How well do first-principles methods describe LaTmS3 (Pnma)?

Volume
- calculated, r2SCAN: 23.46 Å³/atom
- expt.: 23.19 Å³/atom (193 K, diffraction)